- aluminium tantalate [C2/m], -1.2% biaxial strain in the (001) plane: DFT-PBEsol unit-cell edge length a 12.02 Å, length of lattice vector b 3.740 Å, lattice constant c 6.499 Å, density 6.486 g cm⁻³, average nearest-neighbour interatomic distance 1.856 Å, d_min(O–first shell) 1.814 Å [lab value: AlTaO4 (C2/m): a = 12.135, b = 3.776, c = 6.449 Å (database entry for the structure in Z. Anorg. Allg. Chem. 596, on the paper's own axes); unstrained AlTaO4 (alumotantite, Pbcn): density = 7.47 g/cm³]